Computed values

Task: estimate the DFT-r2SCAN result for ordered Mg0.75Zn0.25S in C2/m (+2.4% biaxial strain parallel to (010)).
Answer: V/N 17.8 A^3/atom

Task: estimate the DFT-PBEsol result for Sr2Zn4TlIn in R-3m.
Answer: V/N 22.2 A^3/atom

Q: What does DFT (LDA) give for wurtzite SnC in P63mc?
A: The V/N is 15.9 A^3/atom.

Task: estimate the SevenNet-l3i5 (machine-learned potential) result for CaAgGe in P-62m (+1% biaxial strain parallel to (0001)).
Answer: V/N 22.2 A^3/atom

Task: estimate the PET-MAD-S 1.6 (machine-learned potential) result for 4H-SiC (+2.4% biaxial strain parallel to (0001)).
Answer: V/N 10.8 A^3/atom
When unstrained SiC (R3m) is measured, the volume is 10.34 Å³/atom (diffraction).

Q: What does PET-OMAD-S (machine-learned potential) give for CsCd4As3 in R-3m?
A: The V/N is 27.4 A^3/atom.
When CsCd4As3 (P4/mmm) is measured, the volume is 27.29 Å³/atom (200 K, diffraction).

Q: What does PET-OMat-S (machine-learned potential) give for GaAl5P3As3 in P3m1?
A: The V/N is 22.2 A^3/atom.

Task: estimate the r²SCAN+SOC result for scheelite-type AgTcO4 in I41/a (+2% axial strain in the [001] direction).
Answer: V/N 13.6 A^3/atom
Measurements on unstrained AgTcO4 (I41/a) find a volume of 13.84 Å³/atom (100 K, diffraction).